DFT results

compound, space group, system, experimental value, functional, remark, result
W2MoS3Se3, "Cm, No. 8", "nanosheet, 1 layer", -, MACE-MPA-0+D3(BJ) (machine-learned potential), -, energy of cleavage 0.52 J m⁻²
B2 AlRu, "Pm-3m, No. 221", -, -, GGA-PBE, -, density of states N(E) averaged over approximately EF ± 0.4 eV 0.729 states/eV per atom
lanthanum lutetium oxide (LaLuO3), "P3m1, No. 156", "(11-20) surface plane, 7.5 Å film", "LaLuO3 (Pnma): optical gap = 5.6 eV (at an unstated temperature, on a single crystal)", PBE+D3(BJ), -, calculated VBM–CBM gap 2.82 eV
Ga5As4Sb(11-20) slab, "R3m, No. 160", 4.1 Å film, -, GGA-PBE, -, calculated direct band gap 1.599 eV
WMo2C3, P-6m2, "V substituting for W, 1 in 4", -, LDA, -, a-axis lattice constant 2.870 Å; c-axis length 8.360 Å; avg. dopant–NN distance (6 neighbors) 2.149 Å; relative change in mean atomic volume -1.073 %
gold (Au), -, "(111)-cut slab, about 7 Å thick", -, GGA-PBE, -, density of states N(E) averaged over approximately EF ± 0.2 eV 0.277 states/eV per atom
C2Si(11-20) slab, "P3m1, No. 156", 5.9 Å film, -, GGA-PBEsol, -, electron affinity 4.75 eV
InGaO3, Cm, -, -, GGA-PBE, -, a-axis lattice constant 12.89 Å; cell length b 3.271 Å; c-axis length 6.133 Å
CaGeSi, R3m, "(11-20) surface, 5.9 Å film", -, r²SCAN, -, surface energy σ 0.97 J m⁻²
Al2PAs, "P3m1, No. 156", "substitutional Zn impurity at the Al site (Zn_Al) (site 3 of 6), 1 in 24", -, r²SCAN, -, a-axis lattice constant 3.926 Å; c-axis length 19.48 Å; avg. dopant–NN distance (4 neighbors) 2.427 Å; relative change in mean atomic volume -0.142 %
La2Ni2In(100) slab, "P4/mbm, No. 127", 15.0 Å film, -, GGA-PBEsol, -, WF 2.70 eV
Ba2Sn(010) slab, "Pnma, No. 62", 11.1 Å film, -, r²SCAN, -, ionisation energy 2.45 eV
TiNbRu2(110) slab, "Fm-3m, No. 225", 6.6 Å film, -, PET-OMAD-S (machine-learned potential), -, surface energy σ 2.28 J m⁻²
K2MgZnF6, "Fm-3m, No. 225", "neutral Mg antisite on the K site (Mg_K), 30-atom cell, from the pure elements", -, revPBE+D3, doubtful: it includes the strain energy of another functional's geometry, ΔEf 3.33 eV
Hf3Ru3As2P, "P3, No. 143", "substitutional Pb impurity at the As site (Pb_As) (next to 3 Hf and 6 Ru), 1 in 6", -, GGA-PBE, -, density of states N(E) averaged over approximately EF ± 0.4 eV 0.472 states/eV per atom
TeSeO6, "C2, No. 5", "nanosheet, 2 layers", -, r²SCAN+D4, -, ionisation energy 9.55 eV